Simulation summary

crystal; space group; case; expt.; functional; remark; result
monoclinic InSe; C2/m; -; InSe (rhombohedral, R3m): smallest direct gap = 1.35 eV; PBE+D3(BJ); -; theoretical minimum direct energy gap 1.014 eV
Ge2TiSnO6; R3m, #160; -; -; DFT (PBEsol); -; volume per atom 12.8 Å3/atom
MnFeCo2; P4mm; +1% uniaxial strain along [100]; -; r2SCAN meta-GGA; -; "density of states within about 0.2 eV of the Fermi energy 0.705 states/eV per atom; Fermi velocity averaged over the Fermi surface 3.395 10⁵ m/s; DOS spin polarization near EF -36.70 %; largest local spin magnetic moment μ_spin 3.029 Bohr magnetons"
CaAl2HfO6; P4/mmm, #123; -; -; r2SCAN meta-GGA; -; hole effective mass (harmonic mean over directions) 0.831 m0
Hf2TiS6; C2/m, #12; -; -; HSE03; -; theoretical minimum direct energy gap 1.045 eV
Sn5Ge2Si5; Pmm2, #25; -; -; MS2; -; theoretical energy gap 0.00 eV
WMo2Si6; C222, #21; -2% uniaxial strain along [100]; -; DFT (PBEsol); -; lowest Γ-point phonon frequency excluding acoustic modes (imaginary reported as negative) 170.4 cm-1
CaF2-type nickel disilicide; -; -3% uniaxial strain along [001], other dimensions held; -; revPBE; -; "density of states within about 0.2 eV of the Fermi energy 0.296 states/eV per atom; Fermi velocity averaged over the Fermi surface 6.797 10⁵ m/s; strain energy 6.884 meV atom⁻¹; uniaxial stress (tension positive) -5.525 GPa"
WTaO4; I-4m2, #119; at 12 GPa, started as F222; -; r2SCAN meta-GGA; -; density of states within about 0.2 eV of the Fermi energy 0.195 states/eV per atom
TiMoN2; P-3m1; -; -; DFT (PBEsol); -; volume per atom 9.6 Å3/atom
Sn2SSe; R-3m; -; -; DFT (PBEsol); doubtful: it includes the strain energy of another functional's geometry; enthalpy of formation -0.45 eV atom⁻¹
AlTaO4 (aluminum tantalate); Pbcn, #60; -3% biaxial strain in the (100) plane; -; DFT (PBE); doubtful: the k-points may have missed a band edge, or a crossing of bands; hole effective mass (harmonic mean over directions) 1.647 m0
Sc3Al2N5; R-3m; -; -; SCAN; -; hole effective mass (harmonic mean over directions) 0.456 m0
Mg2CdCaSe4; Cm, #8; +3% biaxial strain in the (001) plane, other dimensions held; -; PBE+D3; -; theoretical energy gap 1.72 eV
Ge3Si3N8; Pm; -2% biaxial strain in the (001) plane; -; DFT (PBE); -; "distance from Si to its farthest first-shell neighbor 1.768 Å; lattice strain perpendicular to the (001) planes 1.548 %"
zinc-blende SnGe; -; -; -; r2SCAN meta-GGA; without LO-TO splitting; highest-frequency Γ mode without LO–TO splitting 236 cm-1
In6Te7; P2_1/m, #11; at 6 GPa; -; DFT (PBEsol); -; "cell length a 9.520 Å; lattice parameter b 4.175 Å; lattice constant c 17.75 Å; ρ 7.591 g/cm3; avg. NN distance rNN 2.874 Å"
rock-salt indium nitride; Fm-3m, #225; -; InN (P63mc): volume = 15.39 Å³/atom (diffraction); MS2; -; volume per atom 12.5 Å3/atom
ZrWO5; I4mm; -; -; DFT (PBEsol); -; theoretical energy gap 1.35 eV
BaPbZr2O6; Pmm2, #25; +3% biaxial strain in the (001) plane; -; HSE06@PBE; -; theoretical energy gap 4.59 eV
ZnCdCuO3; P4mm, #99; -; -; HSE06 hybrid DFT; doubtful: a missing or small moment may come from starting with too little spin, or none; largest local spin magnetic moment μ_spin 0.000 Bohr magnetons
Sr2RuO2S2; Imm2, #44; +1% biaxial strain in the (001) plane; -; r2SCAN meta-GGA; -; "cell length a 3.887 Å; lattice parameter b 4.636 Å; lattice constant c 14.41 Å; ρ 4.763 g/cm3; avg. NN distance rNN 2.314 Å; d_min(S–first shell) 2.383 Å"
Mg2HfSiO6; R3, #146; -; -; RPBE; doubtful: it includes the strain energy of another functional's geometry; enthalpy of formation -2.64 eV atom⁻¹
RbLiTa2O6; Amm2, #38; -; -; PBE0@PBE; -; theoretical minimum direct energy gap 5.350 eV
Cd2SSe; P-4m2, #115; -; -; r2SCAN+D3(BJ); -; "elastic constant C33 69.93 GPa; elastic constant C44 23.15 GPa; polycrystalline Poisson's ratio ν (Hill average) 0.379; longitudinal sound velocity vl (polycrystalline) 3.912 km s⁻¹; vt (polycrystal) 1.729 km s⁻¹; elastic Debye temperature θD 194.4 K"
YScAl2N4; Pmm2, #25; -3% biaxial strain in the (001) plane; -; LAK; -; hole effective mass (harmonic mean over directions) 0.439 m0
HfWTi2Si4; Pm, #6; +1% biaxial strain in the (010) plane; -; DFT (PBE); -; theoretical energy gap 0.00 eV
zinc-blende AlAs; F-43m; -3% biaxial strain in the (001) plane; unstrained AlAs (F-43m): volume = 22.67 Å³/atom (diffraction); GFN1-xTB (tight binding); -; volume per atom 21.1 Å3/atom
Ti3ZrO8; Amm2, #38; -; -; DFT (PBE); -; bulk modulus K 47 GPa
TaNbC2; P-6m2, #187; on the lattice of TaNbN2; -; DFT (PBEsol); -; lowest Γ-point phonon frequency excluding acoustic modes (imaginary reported as negative) 144.3 cm-1
ZrTiTe4; -; two-dimensional crystal, -1.2% biaxial strain in its plane; -; DFT (PBEsol); -; "avg. NN distance rNN 2.780 Å; vertical height h between the lowest and highest atoms 3.658 Å; d_min(Zr–first shell) 2.849 Å; distance from Zr to its farthest first-shell neighbor 2.859 Å"
C (carbon); Fmmm, #69; -1% uniaxial strain along [100]; unstrained C (diamond): band gap = 5.47 eV (near room temperature); HSE06 hybrid DFT; -; theoretical energy gap 0.00 eV